SrAu2Zn5 (space group Immm), 197Au Mössbauer spectrum by r²SCAN -> Au quadrupole splitting -1.47 mm/s, electric field gradient Vzz at Au -13.3 ×10²¹ V/m², EFG asymmetry parameter η at the Au site 0.54
monoclinic Cu2CdGeSe2S2 (space group C2, No. 5), point defect Sb_Ge by HSE06 -> transition level ε(0/+) measured from the VBM 0.81 eV, donor ionization energy (0/+) 0.39 eV, acceptor ionization energy (-/0) 1.10 eV, transition level ε(-/0) measured down from the CBM 0.10 eV
tetragonal ZrSiTe (space group P4/nmm, No. 129) by r2SCAN + spin-orbit coupling (remark: The undoped crystal's own electrons and holes change the coefficient by 10 μV/K or more up to 10²¹ per cm³ at 300 K, up to 10²¹ at 600 K and up to 10²¹ at 900 K, and the second set's often at heavier doping and lower temperature too. Those values, of which some even have their sign reversed, hang on the overlap, and on giving electrons and holes the same relaxation time. r2SCAN can close a real gap. HSE06 gives these bands no gap) -> intrinsic thermopower at 300 K -4 μV/K, intrinsic thermopower at 600 K -8 μV/K
orthorhombic Eu2Ir2GeC (space group Immm, No. 71) by r²SCAN -> electric field gradient Vzz at Ir -45.2 ×10²¹ V/m², EFG asymmetry parameter η at the Ir site 0.64
tetragonal Sr2As (space group I4/mmm, No. 139) by r2SCAN+rVV10 -> total magnetic moment per atom 0.00 μ_B/atom
rhombohedral GeSb2Te4 (0001) deposited on orthorhombic Ca2SnO4 (010) by r2SCAN+rVV10 with HSE06 band edges (remark: this method missed its lab check) -> conduction band offset of the film with respect to the substrate -1.77 eV
ScAl3N4 (space group Cm), Mg on Sc's site, in the growth that favours it most by r2SCAN with HSE06 band edges -> formation energy (EF = Eg/2) -0.34 eV
Sc3Ag2Au (space group P4/mmm) by r²SCAN -> electric field gradient Vzz at Au -6.38 ×10²¹ V/m², EFG asymmetry parameter η at the Au site 0.00, Au NQCC (absolute value) 84.3 MHz, highest-frequency Au NQR line 42.2 MHz
Sc6AuGa3 (space group P21/m), 197Au Mössbauer spectrum by r²SCAN -> Au quadrupole splitting -3.08 mm/s, electric field gradient Vzz at Au -26.0 ×10²¹ V/m², EFG asymmetry parameter η at the Au site 0.85
triclinic HgCrF6 (space group P-1, No. 2) by r2SCAN+U -> mean Hg Bader volume 18.2 Å³, mean Cr Bader volume 6.4 Å³, mean F Bader volume 14.1 Å³
rhombohedral Sc2(CN2)3 (space group R-3c, No. 167), point defect Al_Sc, μi fixed by the host's decomposition phases by r2SCAN with HSE06 band edges -> formation energy at the VBM for charge state +1 0.43 eV, formation energy at the VBM for charge state 0 1.07 eV
tetragonal Sc9Mg5Ni4 (space group P4/mmm, No. 123) by r²SCAN -> average Mg Bader charge 0.06 e
In3PO4 (space group P63), interstitial In by DD-RSH-CAM -> transition level ε(-/+) measured from the VBM 1.00 eV, transition level ε(-/+) measured down from the CBM 0.30 eV
orthorhombic Fr2CoCrS4 (space group Fddd, No. 70) by HSE06 -> calculated electronic band gap 1.24 eV
tetragonal Sr6Al7O16F (space group I-42d, No. 122), point defect Si_Al, crystallographic site 16e at (0.02, 0.73, 0.39), synthesis conditions most favoring the defect by r2SCAN with HSE06 band edges -> formation energy (EF = Eg/2) -0.82 eV
triclinic Sr2AgF6 (space group P-1, No. 2) by r²SCAN -> electron effective mass for density of states calculations 16 mₑ, effective density of states in the conduction band at 300 K 1.6e+21 cm^-3, spacing of the two lowest conduction bands in the spin channel of the CBM 3.90 eV, effective mass of a hole (m*h) 26 mₑ, hole density-of-states effective mass 13 mₑ, effective valence band density of states (300 K) 1.1e+21 cm^-3
Fe6RhPt (space group P4/mmm) by r2SCAN + spin-orbit coupling -> orbital moment per Rh atom (M ∥ c) 0.059 Bohr magnetons, orbital moment per Pt atom (M ∥ c) 0.128 Bohr magnetons, m_orb(Rh) for M ∥ a 0.058 Bohr magnetons, m_orb(Pt) for M ∥ a 0.120 Bohr magnetons
AgCuAl2O4 (space group P-6m2), Si on Al's site, in the growth that favours it most by r2SCAN with HSE06 band edges (remark: further charges may be stable) -> formation energy at the VBM for charge state +1 0.52 eV
Y2IrGe6 (space group Cmce) by r²SCAN -> electric field gradient Vzz at Ir -11.7 ×10²¹ V/m², EFG asymmetry parameter η at the Ir site 0.46, Ir NQCC (absolute value) 231 MHz, highest-frequency Ir NQR line 119 MHz
monoclinic InCrF3 (space group C2/m, No. 12) by r2SCAN + spin-orbit coupling -> orbital moment μL of Cr for b-axis magnetisation -0.011 Bohr magnetons
orthorhombic Ni5Al (space group Cmmm, No. 65) by r2SCAN + spin-orbit coupling -> magnetic anisotropy energy density 0.017 MJ/m³, magnetic anisotropy ΔE 0.0014 meV per magnetic atom
monoclinic (C4N4S4Cl2)(PF6) (space group C2/c, No. 15) by r2SCAN+rVV10 -> V/N 16.2 A^3/atom; vs experimental value: volume = 17.21 Å³/atom (293 K, diffraction)
orthorhombic Ca2LaIr (space group Cmcm, No. 63) by r2SCAN+rVV10 -> La NQCC (absolute value) 3.65 MHz, highest-frequency La NQR line 0.767 MHz, electric field gradient Vzz at Ir -27.1 ×10²¹ V/m², EFG asymmetry parameter η at the Ir site 0.47, Ir NQCC (absolute value) 536 MHz, highest-frequency Ir NQR line 278 MHz
tetragonal Cs2US2Cl2 (space group I4/mmm, No. 139) by r2SCAN+rVV10 -> per-atom electron population of the occupied Cs(5p) states 6.0, DOS-weighted average of E − E_VBM over occupied Cs 5p states -8.53 eV, per-atom electron population of the occupied U(6d) states 2.3, per-atom electron population of the occupied U(5f) states 2.9, DOS-weighted average of E − E_VBM over occupied U 5f states -0.75 eV, per-atom electron population of the occupied S(3p) states 4.6
orthorhombic Fe3Ni4Rh (space group Pmma, No. 51) by r2SCAN + spin-orbit coupling -> orbital moment per Rh atom (M ∥ c) 0.052 Bohr magnetons, m_orb(Rh) for M ∥ a 0.054 Bohr magnetons
Ag2HgSiTe2Se2 (space group C2) by r2SCAN+rVV10 -> r.m.s. amplitude of vibration of silver parallel to the a axis at 298 K 0.222 angstrom, rms displacement of Ag along the b axis at 298 K 0.237 angstrom, rms vibrational amplitude of silver in the c direction at 298 K 0.215 angstrom, r.m.s. amplitude of vibration of mercury parallel to the a axis at 298 K 0.195 angstrom, rms displacement of Hg along the b axis at 298 K 0.199 angstrom, rms vibrational amplitude of mercury in the c direction at 298 K 0.195 angstrom
Cs2Pb2SeS2 (space group C2/m) by r2SCAN+rVV10 shifted to the HSE06 gap -> calculated absorption onset relative to the band gap 0.16 eV, ideal solar cell efficiency for a 0.5 μm thick absorber with direct absorption only 26.8 %
Fe2IrPd2Pt2 (space group C2/m) by r²SCAN -> electric field gradient Vzz at Pt -2.95 ×10²¹ V/m², EFG asymmetry parameter η at the Pt site 0.98
M-type LuTaO4 (space group C2/c, No. 15), holes by HSE06 + spin-orbit coupling -> S (900 K, doping 1e+18 cm⁻³) 792 μV/K, S (900 K, doping 1e+19 cm⁻³) 593 μV/K, S (900 K, doping 1e+20 cm⁻³) 396 μV/K, S (900 K, doping 1e+21 cm⁻³) 210 μV/K
cubic CoSb3 (space group Im-3, No. 204) by MS2 -> formation energy -0.22 eV per atom; vs experimental value: formation enthalpy = -16 kcal/mol (single crystal, 298 K)
tetragonal Zr4FePt (space group I422, No. 97) by r²SCAN -> Curie temperature TC 189 K, magnetic transition temperature from mean-field theory (MFT) 291 K, ΘCW 291 K, magnon band width 133 meV
orthorhombic LaRu2IrB2 (space group Cmmm, No. 65) by r²SCAN -> electric field gradient Vzz at Ir -20.1 ×10²¹ V/m², EFG asymmetry parameter η at the Ir site 0.01